DFT results

Calculations on PbZrO3 in Amm2 (+0.75% uniaxial strain along [001]) with r2SCAN yield a V/N of 14.7 Å³ per atom. Experimentally, unstrained PbZrO3 (Amm2) has a volume of 14.36 Å³/atom (diffraction).

With PET-OMat-S (machine-learned potential), we obtain for Be4FeGe in No. 216 a GH of 123.7 GPa, a Hill Young's modulus EH of 291.1 GPa, an elastic stiffness coefficient c11 of 346.8 GPa, an elastic stiffness coefficient c12 of 51.41 GPa, an elastic stiffness coefficient c44 of 109.9 GPa and a Poisson's ratio (Hill) of 0.176.

Calculations on UCoSn5 in No. 123 with PBEsol yield a density ρ of 9.678 g/cm3, an average nearest-neighbour interatomic distance of 2.822 Å, a lattice parameter a of 4.482 Å, a lattice constant c of 7.607 Å and an average distance from the Co site to its 8 nearest neighbors of 2.683 Å.

Calculations on YHCl2 in No. 194 with PET-MAD-S 1.6+D3(BJ) (machine-learned potential) yield a V/N of 19.7 Å³ per atom.

With PBEsol, we obtain for Mn2FePd6 in No. 69 (remark: not the ground state) a lattice parameter a of 3.917 Å, a cell length b of 11.01 Å, a lattice constant c of 11.79 Å, a density ρ of 10.51 g/cm3, an average nearest-neighbour interatomic distance of 2.620 Å and a shortest Mn nearest-neighbour distance of 2.613 Å.

Calculations on Ti2TaAl3 in No. 65 with PET-OMat-S (machine-learned potential) yield a ΔHf of -0.36 eV/atom.

Calculations on C10H16O5 in No. 1 (P = 1 GPa) with RS-DDH yield a theoretical VBM–CBM gap of 9.17 eV.

With PBE0, we obtain for Zr3PtS6Se2 in No. 156 a theoretical direct band gap of 2.445 eV.

With PBEsol, we obtain for Lu2SiSe in No. 166 a softest optical mode frequency at q = 0 (negative if unstable) of 98.24 cm^-1.

With evGW0@PBEsol, we obtain for Hf2TeSH2Br2 in No. 6 an onset of the high-absorption region (α ≥ 10/μm) of 2.948 eV, a reflectance R at λ = 589 nm of 23.20 %, a refractive index at 589 nm of 2.858, an extinction coefficient at 589 nm of 0.000, a refractive index at 193 nm of 2.358 and an extinction coefficient at 193 nm of 1.878.

Calculations on Y2Co4SiGe in No. 38 (moments aligned ferromagnetically) with r2SCAN (remark: doubtful) yield a ΔHf of -0.47 eV/atom.

Calculations on Ca3Mo2O7 in I4/mmm (on the lattice of Ca3Mn2O7) with TASK yield a density of states within about 0.4 eV of the Fermi energy of 0.311 states/eV per atom.

Calculations on LiTaO2 in No. 156 (P3m1 configuration, 25% heteroatomic pairs) with MACE-MPA-0 (machine-learned potential) yield a ΔE relative to the P63/mmc configuration of 484.5 meV per atom.

Calculations on Fe2AgGa3 in No. 123 with optPBE-vdW yield a density of states within about 0.2 eV of the Fermi energy of 0.867 states/eV per atom, a DOS spin polarization near EF of -58.06 % and a max. atomic spin moment ms of 0.462 Bohr magnetons.

With r2SCAN+SOC, we obtain for Sr2AuSn in Amm2 a density of states within about 0.2 eV of the Fermi energy of 0.648 states/eV per atom and a mean Fermi speed of 3.288 10⁵ m/s.

Calculations on Sr3MgFe2O9 in No. 164 (-3% biaxial strain parallel to (0001)) with MACE-MPA-0 (machine-learned potential) yield an elastic strain energy of 16.99 meV per atom and an average in-plane stress (σxx + σyy)/2 (tensile > 0) of -7.729 GPa.